Crystal	Space group	Case	Theory	Remark	Result	measured
4H-ZnS	P6_3mc, No. 186	-	B1WC	-	calculated band gap Eg 3.25 eV	band gap = 3.85 eV (4H)
Ti-Pd compound Ti2Pd	Fmmm, No. 69	-	LDA (VWN)	-	average DOS within approximately ±0.4 eV of the Fermi level 0.808 states/eV per atom	-
Cs-Rb-Au compound CsRb2Au3	P4/mmm, No. 123	-	rSCAN	doubtful: it includes the strain energy of another functional's geometry	formation energy from the elements -0.29 eV per atom	-
Ti-V-Co compound Ti4VCo	P4/mmm, No. 123	-	r²SCAN	-	average DOS within approximately ±0.4 eV of the Fermi level 1.556 states/eV per atom; highest zone-center phonon frequency of the computed cell 283.0 cm-1	-
calcium silver gallium telluride (CaAgGaTe3)	Cm, No. 8	-	GGA-PBEsol	-	calculated direct gap Eg,dir 0.330 eV	-
strontium hafnium vanadium oxide (SrHfV2O8)	C2/m, No. 12	+1.5% uniaxial deformation along [001], cell otherwise fixed	vdW-DF2	-	strain energy per atom 0.892 meV per atom; uniaxial tensile stress (negative in compression) 1.415 GPa	-
CsRbGeF4Br2	I-4m2, No. 119	-	HSE06	-	atomic volume 27.9 Å³ per atom	-
GdTeSe2O	P4/nmm, No. 129	[100]–[001] shear strain: +3.6%	HSE06	-	calculated band gap Eg 0.00 eV	-
CdScAsS	R3m	-	GGA-PBEsol	-	elastic tensor component C13 47.66 GPa; elastic tensor component C33 88.40 GPa; elastic tensor component C44 8.14 GPa; Poisson's ratio (Voigt–Reuss–Hill average) 0.411; longitudinal sound speed in the polycrystalline material 4.128 km/s; transverse elastic wave velocity in the polycrystal 1.606 km/s	-
Mo4V2C3	P31m	-	r²SCAN	-	average DOS within approximately ±0.2 eV of the Fermi level 0.476 states/eV per atom	-
Ca2RhZn3	R-3m	-	HSE06	-	atomic volume 19.2 Å³ per atom	-
Sb3O4I	P4/mmm, No. 123	-	GGA-PBEsol	-	harmonic average of the effective mass of holes over crystal directions 1.325 m0; G_VRH 40.18 GPa; Young's modulus (Voigt–Reuss–Hill average) 102.0 GPa; elastic tensor component C11 156.6 GPa; elastic tensor component C12 86.92 GPa	-
Li2BiSbTe4	P2/m, No. 10	-	r2SCAN+D3(BJ)	-	effective mass of electrons 0.20 m0	-
CuAg	P-3m1	-	r2SCAN+SOC	-	calculated band gap Eg 0.00 eV	-
La-Y-Ga-Sn compound LaYGaSn	Amm2, No. 38	constrained to the LaYGaAl lattice	HSE06	-	average DOS within approximately ±0.2 eV of the Fermi level 0.653 states/eV per atom; Fermi-surface average of vF 3.379 10⁵ m/s	-
ordered TiWGe0.5Si0.5	P4mm, No. 99	-	MACE-MPA-0 (machine-learned potential)	-	softest optical mode frequency at q = 0 (negative if unstable) 120.7 cm-1	-
Lu-Cu-Au compound LuCu4Au	F-43m, No. 216	-	r²SCAN	without LO-TO splitting	maximum zone-center phonon frequency (no LO-TO splitting) 299 cm-1	-
C49 TiSi2	Cmcm	-2% biaxial strain in the (100) plane	r²SCAN	-	atomic volume 13.8 Å³ per atom	unstrained TiSi2 (Fddd): volume = 14.14 Å³/atom (diffraction)
NbTi3	I4/mmm	-	PET-OMAD-S (machine-learned potential)	doubtful: it relaxed to a cell whose proportions differ from the given one's by over 8%	atomic volume 16.8 Å³ per atom	-
gadolinium scandium oxide (GdScO2)	R-3m, No. 166	P = 12 GPa	PBEsol+U	-	total magnetic moment per atom 1.75 μB/atom	-
Cd2Hg2SSe2Te	Amm2	-	Stillinger-Weber (force field)	-	incompressibility 52 GPa	-
tantalum niobium tungsten silicide (TaNbWSi6)	Fmm2, No. 42	-	rSCAN	-	formation energy from the elements -0.36 eV per atom	-
ZrTiGe	P-62m	-	r²SCAN	-	room-temperature resistivity 39.6 uOhm cm	-
AlGa3P2As2	P3m1	at 4 GPa	PET-MAD-S 1.6 (machine-learned potential)	-	atomic volume 20.5 Å³ per atom	-
lead copper oxide (PbCu2O3)	Cmmm, No. 65	-	MACE-MPA-0 (machine-learned potential)	-	incompressibility 81 GPa	-
calcium zinc arsenide (CaZn2As2)	P-3m1, No. 164	-	RS-DDH	-	calculated direct gap Eg,dir 0.975 eV	-
La4S2TeSeH4	C2/m, No. 12	(001)-plane biaxial strain: +0.8%	GGA-PBEsol	without LO-TO splitting	maximum zone-center phonon frequency (no LO-TO splitting) 1079 cm-1	-
WRh5	P-62m	-	GGA-PBEsol	-	elastic tensor component C33 573.5 GPa; elastic tensor component C44 115.2 GPa; isotropically averaged Drude plasma energy 5.163 eV; ωp (basal plane) 4.617 eV; c-axis unscreened plasma energy 6.109 eV; orientationally averaged ρλ figure of merit 7.742 10⁻¹⁶ Ω m²	-
ZnSiO3	P-1, No. 2	-	HISS	-	calculated band gap Eg 6.17 eV	-
MgSc2Se4 spinel	-	-	r2SCAN0	-	calculated band gap Eg 3.03 eV	band gap = 2.3 eV (powder, optical absorption)
Ca6Se3O2	C2/m	+1% biaxial strain in the (001) plane	vdW-DF2	without LO-TO splitting	maximum zone-center phonon frequency (no LO-TO splitting) 303 cm-1	-
AuAlTe2	I-42d	-	r²SCAN	without LO-TO splitting	maximum zone-center phonon frequency (no LO-TO splitting) 310 cm-1	-